Calculated properties

r²SCAN run on ordered Cs0.5Na0.5YSe2 (space group #187) finished: volume = 29.2 Å³/atom
HSE06 run on β-dialuminium titanium pentaoxide, under uniaxial strain of +1.2% in the [010] direction finished: calculated Eg^dir = 5.001 eV
r²SCAN+D3(BJ)-ATM run on Y2CF2 (space group #164) (remark: without LO-TO splitting) finished: highest optical phonon frequency at Γ = 553 1/cm
GGA-PBEsol run on CuNiO2 (space group #12), (001) plane strained biaxially by +0.5% (remark: without LO-TO splitting) finished: highest optical phonon frequency at Γ = 438 1/cm
MS-B86bl run on Lu2BiSbO6 (space group #146), (0001) plane strained biaxially by -1% finished: volume = 17.0 Å³/atom
GW (G₀W₀@PBE) run on ordered NaMg0.5Hg0.5F3 (space group #146), under uniaxial strain of -0.5% in the [1-100] direction finished: calculated Eg^dir = 6.105 eV
GGA-PBEsol run on lithium borocarbide (LiBC) (space group #187) (remark: without LO-TO splitting) finished: highest optical phonon frequency at Γ = 1183 1/cm; vs expt.: LiBC (hexagonal layered, P63/mmc): highest zone-centre phonon = 1174 cm⁻¹ (powder, 300 K, infrared reflectivity with oscillator fit)
r²SCAN run on Mn2AlPb (space group #107), lattice fixed to that of Mn2AlGe finished: mean nearest-neighbour distance = 2.388 Å, average distance from the Pb site to its 10 nearest neighbors = 2.742 Å
PET-OMAD-S (machine-learned potential) run on In2Ga5As6Sb (space group R3m) finished: elastic tensor component C44 = 24.77 GPa, Voigt-Reuss-Hill Poisson ratio ν_VRH = 0.279, theoretical Vickers hardness (Hv, empirical model) = 4.455 GPa, longitudinal sound speed in the polycrystalline material = 4.212 km s⁻¹, S-wave velocity of the polycrystalline material = 2.331 km s⁻¹, Debye temperature ΘD from the average sound velocity = 264.0 K
WC run on YLiAu4 (space group #160) finished: density of states within about 0.2 eV of the Fermi energy = 0.515 states/eV per atom
PET-MAD-S 1.6+D3(BJ) (machine-learned potential) run on mercury(II) telluride (HgTe) (space group #216), (001) biaxial strain, ε∥ = +2.4%, ε⊥ = 0 finished: lowest Γ-point phonon frequency excluding acoustic modes (imaginary reported as negative) = 91.44 1/cm
GGA-PBEsol run on MnFe2 (space group #63), (100) plane strained biaxially by -1.2% finished: calculated band-gap energy = 0.00 eV
SevenNet-l3i5 (machine-learned potential) run on ZnCuIr4Sn4 (space group #12) finished: modulus of rigidity (Hill average) = 30.06 GPa, E_VRH = 83.95 GPa, Γ-point frequency of the computational cell's topmost phonon branch = 194.0 1/cm, energy relative to the composition-weighted average of ZnIr2Sn2 and CuIr2Sn2 in their P-3m1 forms = 1.024 meV/atom, Voigt-Reuss-Hill Poisson ratio ν_VRH = 0.396, longitudinal sound speed in the polycrystalline material = 3.775 km s⁻¹
PBE0-1/3 run on AgRhGeS4 (space group #74), lattice fixed to that of AgRhSnS4 finished: calculated Eg^dir = 2.615 eV
HISS run on Fe3CoB2 (space group #42) finished: volume = 9.5 Å³/atom
GGA-PBEsol run on B2 ruthenium monoaluminide finished: Voigt-Reuss-Hill Poisson ratio ν_VRH = 0.276, longitudinal sound speed in the polycrystalline material = 6.824 km s⁻¹, S-wave velocity of the polycrystalline material = 3.795 km s⁻¹, Debye temperature ΘD from the average sound velocity = 532.6 K; vs expt.: Poisson's ratio = 0.28 (polycrystal, experimental column of Table 8)
HSE06 run on CsRb3Se2 (space group P-4m2) (remark: doubtful: it includes the strain energy of another functional's geometry) finished: formation energy per atom = -1.16 eV per atom
GGA-PBEsol run on ordered CdSe0.5Te0.5 (space group #166) finished: density of states within about 0.2 eV of the Fermi energy = 0.325 states/eV per atom, mean carrier speed at the Fermi energy = 4.824 10⁵ m/s
GGA-PBEsol run on KSr2Ca3 (space group P4/mmm) (remark: without LO-TO splitting) finished: highest optical phonon frequency at Γ = 136 1/cm
r²SCAN+SOC run on BaCaSbF (space group #129) finished: volume = 29.7 Å³/atom
MACE-MPA-0 (machine-learned potential) run on VMnSi2 (space group #216) finished: formation energy per atom = -0.07 eV per atom
GGA-PBEsol run on MgCd2Be2Te5 (space group I-4m2), +1.12% shear strain between [001] and [110] finished: calculated Eg^dir = 1.544 eV
PET-OMat-S (machine-learned potential) run on ordered Mg0.25Hg0.75Se0.25Te0.75 (space group #38) finished: modulus of rigidity (Hill average) = 12.80 GPa, E_VRH = 34.17 GPa, Γ-point frequency of the computational cell's topmost phonon branch = 247.6 1/cm, Voigt-Reuss-Hill Poisson ratio ν_VRH = 0.335, longitudinal sound speed in the polycrystalline material = 2.817 km s⁻¹, S-wave velocity of the polycrystalline material = 1.403 km s⁻¹
rSCAN run on L12 Pt3Cd finished: formation energy per atom = -0.24 eV per atom